Computed values

According to PBEsol, LuYSrF8 (C2/m) has an average volume per atom of 12.8 Å³/atom.

According to SevenNet-0 (machine-learned potential), hcp Co (P63/mmc) has a second-order elastic constant C44 of 68.47 GPa, a Hill-averaged Poisson ratio of 0.169, a speed of sound (longitudinal, polycrystalline) of 4.252 km s⁻¹, a transverse acoustic velocity vT in polycrystalline form of 2.682 km s⁻¹ and a Debye temperature ΘD from the average sound velocity of 397.9 K. In the lab, it shows a C44 of 75 GPa (hexagonal, single crystal), a Poisson's ratio of 0.32 (α (hexagonal)), a longitudinal speed of sound of 5.73 km/s (polycrystal), a transverse speed of sound of 3000 m/s and a Debye temperature of 445 K (hcp).

According to optB86b-vdW+U, CaMnAlIn2 (P4/mmm) (remark: not the ground state; doubtful) has an average volume per atom of 22.9 Å³/atom.

At the PET-OMat-S (machine-learned potential) level, Sn3Co2La9 (P-3m1) shows a Hill shear modulus of 20.15 GPa, a polycrystalline Young's modulus (Hill) of 51.57 GPa, a second-order elastic constant C11 of 67.69 GPa, a second-order elastic constant C12 of 26.20 GPa, a second-order elastic constant C13 of 23.07 GPa and a second-order elastic constant C33 of 70.65 GPa.

At the r2SCAN+rVV10 level, ordered Al0.8In0.2P0.4Sb0.6 (Imm2) (-0.75% uniaxial strain parallel to [001]) shows a directional harmonic mean hole mass ⟨1/mh*⟩⁻¹ of 0.231 mₑ.

According to r2SCAN, ordered AgIn0.5Ga0.5Se2 (P-3m1) has an average volume per atom of 25.8 Å³/atom.

At the PBEsol level, In4Rh2IrBa (R-3m) shows a density of states N(E) averaged over approximately EF ± 0.2 eV of 0.522 states/eV per atom, a Hill shear modulus of 41.76 GPa, a polycrystalline Young's modulus (Hill) of 106.1 GPa, a second-order elastic constant C11 of 178.2 GPa, a second-order elastic constant C12 of 68.61 GPa and a second-order elastic constant C13 of 40.64 GPa.

At the TPSS level, rutile-type RuO2 (shear strain of +6.75% between the [100] and [001] directions) shows a density of states N(E) averaged over approximately EF ± 0.2 eV of 0.547 states/eV per atom.